Simulation summary

formula, space group, system, measured, method, remark, result
cubic SrTiO₃, -, +2% equibiaxial strain in (001), unstrained SrTiO3 (Pm-3m): volume = 11.91 Å³/atom (diffraction), DFT-PBE, -, average volume per atom 12.6 Å3/atom
tetragonal Ru₂Ag₂AlAs, P4mm, -, -, DFT-PBE, -, DOS within ~0.2 eV of EF 0.913 states/eV per atom
CuAu-I ordered InGaAs2, P-4m2, -, -, PET-OMAD-S (machine-learned potential), -, lowest zone-center optical phonon frequency (negative if imaginary) 53.70 cm-1
orthorhombic BaAg₂ZrTe₄, Cmm2, pressurized to 2 GPa, -, vdW-DF-C09, -, average volume per atom 30.0 Å3/atom
trigonal WTiC₂, P3m1, -, -, PET-OMat-S (machine-learned potential), -, average volume per atom 11.8 Å3/atom
trigonal AgIn, P3m1, +0.8% equibiaxial strain in (0001), -, DFT-PBEsol, -, strain energy per atom 0.663 meV per atom; average in-plane stress (tensile positive) 0.617 GPa
orthorhombic PbAl₂HfO₆, Imm2, -, -, DFT-PBE, -, electron effective mass 1.16 m₀
orthorhombic Cu₂GeSe₃, Imm2, -1.5% equibiaxial strain in (001), -, DFT-r2SCAN, -, DOS within ~0.2 eV of EF 0.115 states/eV per atom; strain energy per atom 2.564 meV per atom; average in-plane stress (tensile positive) -1.217 GPa
YCo6Ni6B6, R-3m, -, -, DFT-PBE, -, average volume per atom 9.9 Å3/atom
gamma-TiAl, P4/mmm, +1% uniaxial strain along [100], -, revTPSS, -, DOS within ~0.2 eV of EF 0.865 states/eV per atom; Fermi-surface average of vF 3.808 10⁵ m/s; strain energy per atom 0.744 meV per atom; applied uniaxial stress (σ > 0 for tension) 1.755 GPa
monoclinic MnAu, C2/m, "(100)-plane biaxial strain: -1.5%, cell clamped out of plane", -, DFT-PBEsol, -, average nearest-neighbour interatomic distance 2.716 Å; shortest Au–X distance (X in the first shell) 2.716 Å; distance from Au to its farthest first-shell neighbor 2.889 Å
β-InSe, P63/mmc, at 2 GPa, "InSe (P63/mmc): band gap = 1.34 eV (as the energy of the lowest free exciton, at 17 K, by optical absorption, on a single crystal)", DFT (LDA), -, calculated minimum vertical band gap 0.427 eV
trigonal WMo₃S₃Se₅, P3m1, +0.8% equibiaxial strain in (0001), -, PET-OMAD-S+D3(BJ) (machine-learned potential), -, strain energy per atom 1.859 meV per atom; average in-plane stress (tensile positive) 2.059 GPa
rhombohedral PbBi₂TiO₆, R3, -, -, DFT-r2SCAN, -, average volume per atom 14.9 Å3/atom
monoclinic GaAl₅P₃As₃, Cm, -, -, PET-OMat-S (machine-learned potential), -, "Hill shear modulus 42.97 GPa; polycrystalline Young's modulus (Hill) 107.7 GPa; isotropic Poisson ratio (VRH) 0.253; theoretical Vickers hardness (Hv, empirical model) 6.488 GPa; aggregate compressional wave velocity VP 6.310 km s⁻¹; shear sound speed (polycrystalline) 3.630 km s⁻¹"
TaMoSe4, Cm, +1% biaxial strain in the (100) plane, -, PBE+D3(BJ), -, distance from Se to its farthest first-shell neighbor 2.585 Å; εzz (z normal to the (100) plane) -0.429 %
orthorhombic PdNiGe₂, Pmn2₁, -0.5% axial strain in the [100] direction, -, DFT-PBEsol, -, average volume per atom 14.5 Å3/atom
monoclinic Pt₂Ni₂GeSi₃, Pm, -1.6% equibiaxial strain in (010), -, PET-OMat-S (machine-learned potential), -, strain energy per atom 3.057 meV per atom; average in-plane stress (tensile positive) -2.184 GPa
rhombohedral Hf₂Zr₂C₃N, R-3m, +1.2% equibiaxial strain in (0001), -, DFT (LDA), -, calculated energy gap 0.00 eV
SrZrSe3, P63/mmc, at 1 GPa, -, DFT-PBEsol, -, calculated energy gap 0.00 eV
NbZrCN, R3m, -, -, LAK, -, DOS within ~0.2 eV of EF 0.322 states/eV per atom; Fermi-surface average of vF 6.724 10⁵ m/s
CdHgBr₄, -, "two-dimensional structure, +3.2% in-plane uniaxial strain perpendicular to the shortest lattice vector", -, HSE06@PBE, -, calculated minimum vertical band gap 3.182 eV
ZrSnSe₄, -, "two-dimensional structure, strained +1.5% along both in-plane axes", -, revPBE, -, strain energy per atom 3.984 meV per atom; average in-plane stress (tensile positive) 0.953 N/m
cubic W, Im-3m, -, "volume = 15.85 Å³/atom (298 K, diffraction)", DFT-r2SCAN, -, average volume per atom 15.7 Å3/atom
hexagonal SrAu₅, P6/mmm, -, -, DFT-PBEsol, -, formation energy from the elements -0.44 eV per atom
rhombohedral NbSi₄CGe₄, R3m, -, -, rev-vdW-DF2, -, formation energy from the elements 0.34 eV per atom
tetragonal Sr₂PbTiO₆, P4mm, -, -, PBE+rVV10L, -, formation energy from the elements -2.45 eV per atom
rhombohedral LiNbO₃, R3c, initial space group Cc, "smallest direct gap = 4.0 eV (single crystal, 298 K, direct transition)", HSE06@PBE, -, calculated minimum vertical band gap 5.511 eV
Cd3Pb3Se2Te4, P3m1, on the lattice of Cd3Hg3Se2Te4, -, DFT-PBE, -, average nearest-neighbour interatomic distance 2.825 Å; ⟨d⟩ from the Pb site to its 4 NNs 3.006 Å
In3AlSe4, I-42m, -, -, PET-OMat-S (machine-learned potential), -, formation energy from the elements -0.57 eV per atom
monoclinic PdNi₃Ge₂Si₂, Pm, -, -, DFT-PBEsol, doubtful: it includes the strain energy of another functional's geometry, formation energy from the elements -0.46 eV per atom
corundum-type Ga₂O₃, -, +1.5% equibiaxial strain in (0001), "unstrained Ga2O3 (C2/m): volume = 10.44 Å³/atom (273 K, diffraction)", PET-MAD-S 1.6 (machine-learned potential), -, average volume per atom 9.9 Å3/atom